Simulation summary

At the HSE06 level, HgMoO4 (C2/c) (+1.6% uniaxial strain along [100]) shows a calculated Eg^dir of 3.696 eV.
According to SCAN+rVV10, Cs₂GeHgSe₄ (I4̄2m) has a calculated electronic band gap of 1.8 eV.
At the PBEsol+D3 level, Ba4BiTe2Br (I4/mmm) shows an atomic volume of 41 Å^3/atom.
According to TM, AuLiPt₄Zn₆ (I4/mmm) has an average DOS within approximately ±0.4 eV of the Fermi level of 0.226 states/eV per atom.
According to r²SCAN, C₂OZr₆ (P3̄1m) has a formation energy of -1.1 eV per atom.
At the PBEsol level, Na₂O₄SiSr (I4̄2m) shows a direction-averaged hole mass mh (harmonic mean) of 3.606 m_0, a polycrystalline shear modulus in the Voigt-Reuss-Hill approximation of 23.84 GPa, a VRH Young's modulus of 64.66 GPa, a C11 of 158.5 GPa, a C12 of 6.16 GPa and a C13 of 56.53 GPa.
Experimentally, unstrained CuLaO3 (R-3c) has a volume of 11.54 Å³/atom (diffraction). At the r2SCAN+SOC level, rhombohedral perovskite CuLaO₃ (+2.4% [0001] uniaxial strain) shows an atomic volume of 12 Å^3/atom.
At the LDA level, BrS₂Sb₂ScSe₂ (C2/m) (remark: without LO-TO splitting) shows an ω_max(Γ) of 293 cm⁻¹.
At the r²SCAN level, Cu₄Li₂Pt (I4/mmm) shows an electrical resistivity at 300 K of 7 μΩ·cm.
At the r²SCAN level, AsGa₂In₂N₃ (Cm) shows a calculated electronic band gap of 0.0 eV.
According to TPSS, AgBGeO₄ (I4̄) has a formation energy of -1.5 eV per atom.
At the r²SCAN level, GeNiZr₄ (I422) shows a formation energy of -0.5 eV per atom.
At the MACE-MPA-0 (machine-learned potential) level, LaNbO₆Sr₂ (C2/m) shows a bulk modulus K of 121 GPa.
According to HSE06, NiSi₄Ti (R3̄m) (+1.5% [112̄0] uniaxial strain) has a calculated electronic band gap of 0.0 eV.
At the BEEF-vdW level, InSbSeTe₂ (C2/m) (+1% [010] uniaxial strain) shows a strain-induced change in total energy of 0.445 meV per atom and a stress along the uniaxial loading direction (positive for tension) of 0.437 GPa.
At the PBEsol level, Nb4AsP3 (C2) shows an atomic volume of 16 Å^3/atom.
According to PBEsol, Ga2AlP2N (I-4m2) has an atomic volume of 17 Å^3/atom.
At the r2SCAN+SOC level, BaMo₂O₈Sr (Pm) (biaxial ε∥ = -1.6%, (100) plane) shows a strain-induced change in total energy of 1.237 meV per atom and a mean biaxial stress (tension positive) of -0.737 GPa.
According to HSE06, Hf₃N₂ (R3̄m) (at the lattice parameters of Ti₃N₂) has an average DOS within approximately ±0.2 eV of the Fermi level of 0.235 states/eV per atom.
At the LDA+U level, HfMg₂O₄ (C2/m) shows a calculated Eg^dir of 3.807 eV.
At the TM level, CTa₂Zr (C2/m) shows an atomic volume of 16 Å^3/atom.
Experimentally, AuSn (P63/mmc) has a volume of 22.35 Å³/atom (diffraction). At the PET-MAD-S 1.6 (machine-learned potential) level, AuSn (I4/mmm) shows an atomic volume of 24 Å^3/atom.
According to LDA, Ge₂NbTaZr₂ (Immm) has a formation energy of -0.7 eV per atom.
According to PET-OMat-S (machine-learned potential), CaO₂ (Immm) (biaxial ε∥ = -2.25%, (100) plane) has a strain-induced change in total energy of 6.681 meV per atom and a mean biaxial stress (tension positive) of -3.773 GPa.
According to rMS-RPBEl, Ag₂Hg₂P₂S₃Se₅ (P1) (remark: doubtful: it includes the strain energy of another functional's geometry) has an E_mix (ref. AgHgPS₄ and AgHgPSe₄, both Pc) of 1.295 meV per atom.
According to PET-OMat-S (machine-learned potential), AuCuPd₂ (P4/mmm) has a C44 of 77.15 GPa, a Poisson's ratio (Hill) of 0.397, a polycrystalline P-wave velocity of 3.847 km/s, a transverse wave speed cT in a polycrystalline solid of 1.591 km/s and a ΘD (elastic) of 216.9 K.
At the LDA level, L10 NiFe (P4/mmm) (+0.5% biaxial strain in the (110) plane) (remark: doubtful) shows a Fermi velocity averaged over the Fermi surface of 4.706 10⁵ m/s.
At the r2SCAN+SOC level, Au2AgZn (P4/mmm) (at 3 GPa) shows an atomic volume of 16 Å^3/atom.
According to PBEsol, Al₂In₂N₅Sc (R3m) has a formation energy of -0.8 eV per atom.
At the r²SCAN level, AgCa₆Pt (Amm2) shows a formation energy of -0.4 eV per atom.
According to PBEsol, CHf₂N₃Zr₂ (Pmmm) has an average DOS within approximately ±0.2 eV of the Fermi level of 0.299 states/eV per atom, a polycrystalline shear modulus in the Voigt-Reuss-Hill approximation of 175.6 GPa, a VRH Young's modulus of 432.3 GPa, a Poisson's ratio (Hill) of 0.231, a polycrystalline P-wave velocity of 6.944 km/s and a transverse wave speed cT in a polycrystalline solid of 4.106 km/s.
In experiments on unstrained InGaS3 (P61), the band gap is 2.73 eV (imaging spectroscopic ellipsometry). At the r2SCAN+D3(BJ)-ATM level, InGaS3 (Cmc21) (-1% uniaxial strain along [100]) shows a calculated electronic band gap of 2.3 eV.